DFT results

Al2 Au1 Ba1 Pt1 (I4mm, No. 107) by rVV10 → atomic volume 23.2 Å³/atom
Cu3 Ti1 (Fm$\bar{3}$m, No. 225) by DFT-PBEsol → atomic volume 12.4 Å³/atom
Pb3 S1 Se2 (C2/m, No. 12) by PET-OMat-S (machine-learned potential) → atomic volume 29.0 Å³/atom
Cd1 La1 Mg1 Zn2 (I$\bar{4}$m2, No. 119) by DFT-PBEsol → atomic volume 21.7 Å³/atom
CaCu2P2 (I4/mmm) by PET-OMat-S (machine-learned potential) → atomic volume 15.7 Å³/atom
Nb1 Rb1 Se4 Tl2 (I$\bar{4}$2m, No. 121) by hybrid DFT (HSE06) → atomic volume 33.7 Å³/atom
Ge1 O4 Zn2 (Cmmm, No. 65) by DFT (r2SCAN) → atomic volume 10.4 Å³/atom; vs expt.: Ge1 O4 Zn2 (R-3): volume = 13.41 Å³/atom (diffraction)
Al1 La1 Te2 (Pm, No. 6), uniaxial strain ∥ [001]: -3.6% by DFT (r2SCAN) → atomic volume 29.3 Å³/atom
ordered Hf$_{0.5}$Ti$_{0.5}$O$_{2}$ (P$\bar{4}$2$_{1}$m, No. 113) by BLYP → atomic volume 12.0 Å³/atom
ordered Sc$_{0.5}$Al$_{0.5}$BN$_{2}$ (Pm, No. 6) by DFT-PBEsol → atomic volume 8.8 Å³/atom
cubic perovskite CsVF$_{3}$ by GAM → atomic volume 16.6 Å³/atom
CoPtNi2N (P4/mmm) by DFT (LDA) (remark: not the ground state) → atomic volume 10.3 Å³/atom
Au2 Cu3 (I4/mmm, No. 139), pressurized to 3 GPa by DFT-PBEsol → atomic volume 13.4 Å³/atom
Mo3 Nb1 (Fm$\bar{3}$m, No. 225) by DFT (r2SCAN) → atomic volume 16.1 Å³/atom
Cd1 Se2 Sn1 (P6$_{3}$mc, No. 186) by sX-LDA → atomic volume 29.9 Å³/atom
F6 Fe1 Ni1 (R$\bar{3}$, No. 148) by PET-OMat-S (machine-learned potential) → atomic volume 12.4 Å³/atom
Ag1 Cu1 Hg1 S4 Sn1 (I$\bar{4}$, No. 82) by DFT-PBEsol → atomic volume 22.3 Å³/atom
Cu5 W1 (R32, No. 155) by EAM (force field) → atomic volume 12.6 Å³/atom
Ga1 H4 K1 (F$\bar{4}$3m, No. 216) by HISS → atomic volume 16.4 Å³/atom; vs expt.: Ga1 H4 K1 (Pnma): volume = 15.26 Å³/atom (diffraction)
Ga2 Mg1 Se4 (P$\bar{4}$2m, No. 111) by PET-OMAD-S+D3(BJ) (machine-learned potential) → atomic volume 23.7 Å³/atom
Ba2 O1 Sn1 Sr1 (P4/mmm, No. 123) by DFT (LDA) → atomic volume 29.0 Å³/atom
MgHgTe2 (P-4m2) by hybrid DFT (HSE06) → atomic volume 34.5 Å³/atom
ceria (CeO$_{2}$) (Fm$\bar{3}$m, No. 225), -1.6% isotropic strain within the (001) plane by PET-OMat-S (machine-learned potential) → atomic volume 13.3 Å³/atom; vs expt.: unstrained CeO2 (Fm-3m): volume = 13.19 Å³/atom (295 K, diffraction)
S1 Te1 Tl1 (P1, No. 1) by rev-vdW-DF2 → atomic volume 30.6 Å³/atom
ordered Ba$_{0.75}$Sr$_{0.25}$InN (I4mm, No. 107) by PET-OMAD-S (machine-learned potential) → atomic volume 22.6 Å³/atom
Au1 Ga1 Mg1 Y1 (F$\bar{4}$3m, No. 216), uniaxial strain ∥ [110]: +2% by r2SCAN+SOC → atomic volume 20.4 Å³/atom
H1 Li1 Pr2 Se3 (Immm, No. 71) by DFT-PBEsol → atomic volume 20.0 Å³/atom
S2 Sc2 Se2 Sr1 (Cccm, No. 66) by vdW-DF3-opt1 → atomic volume 26.4 Å³/atom
ordered Al$_{2}$Se$_{1.5}$S$_{1.5}$ (Cm, No. 8) by PET-MAD-S 1.6+D3(BJ) (machine-learned potential) → atomic volume 21.2 Å³/atom
Ag1 Al2 Co4 Cu1 (Cmmm, No. 65) by MACE-MPA-0 (machine-learned potential) → atomic volume 12.5 Å³/atom
F6 Tl2 Zr1 (P$\bar{3}$m1, No. 164), +1% isotropic strain within the (0001) plane by DFT (r2SCAN) → atomic volume 17.5 Å³/atom
Cu1 Hf4 Zn1 (P4/mmm, No. 123) by hybrid DFT (HSE06) → atomic volume 19.5 Å³/atom